boron trichloride (space group P6₃/m, hexagonal) by HSE06+D3 -> atomic volume 26.2 A^3/atom; vs measured: volume 26.21 Å³/atom (diffraction)
CaNi₄In₆ (space group P6̄m2, hexagonal) by r2SCAN -> atomic volume 18.6 A^3/atom
orthorhombic perovskite ytterbium chromite by HSE06 -> atomic volume 10.7 A^3/atom
CdGa4As4S (space group R3m) by HSE06+D3 -> atomic volume 22.5 A^3/atom